In the lab, CuNiSb2 (P-3m1) shows a volume of 18.26 Å³/atom (diffraction). With vdW-DF-C09, we obtain for CuNiSb2 in P-3m1 a cell volume per atom of 18 Å³ per atom.